| Compound | Space group | Functional | Volume [Å³ per atom] | experimental value |
|---|---|---|---|---|
| rhombohedral Sr2LaIrO6 | R-3 | r²SCAN | 14.8 | - |
| tetragonal LaNb4O6 | P4/mmm | r²SCAN | 12.7 | - |
| rhombohedral Cd4ZnTe5 | R3m | r2SCAN+rVV10 | 33.3 | - |
| monoclinic LaAsP4 | P21/m | r²SCAN | 23.1 | - |
| orthorhombic samarium orthoaluminate (SmAlO3) | Pnma | r²SCAN | 10.4 | volume = 10.46 Å³/atom (diffraction) |
| monoclinic In4Se5S | C2/m | r2SCAN+rVV10 | 25.1 | - |
| tetragonal CeMg2H7 | P41212 | r²SCAN | 9.3 | - |
| trirutile-type lithium hexafluorotitanate | - | r²SCAN | 10.5 | volume = 10.64 Å³/atom (diffraction) |
| orthorhombic hafnium titanate (HfTiO4) | P21212 | r²SCAN | 11.2 | - |
| orthorhombic K2PtTe2 | Immm | r2SCAN+rVV10 | 31.8 | - |
| tetragonal Mn2FeF6 | P42/mnm | r2SCAN+U | 12.9 | - |
| Ca5Ta4O15 | P-3c1 | r²SCAN | 12.4 | - |
| orthorhombic CuBSeS | I212121 | r²SCAN | 15.4 | - |
| monoclinic Ba2Ho(BO3)2Cl | P21/m | r²SCAN | 15.9 | volume = 15.98 Å³/atom (diffraction) |
| tetragonal Ca2Ge7O16 | P-4b2 | r²SCAN | 12.0 | volume = 11.92 Å³/atom (295 K, diffraction) |
| triclinic K2Mg(H2P2O7)2·2H2O | P-1 | r²SCAN | 11.5 | - |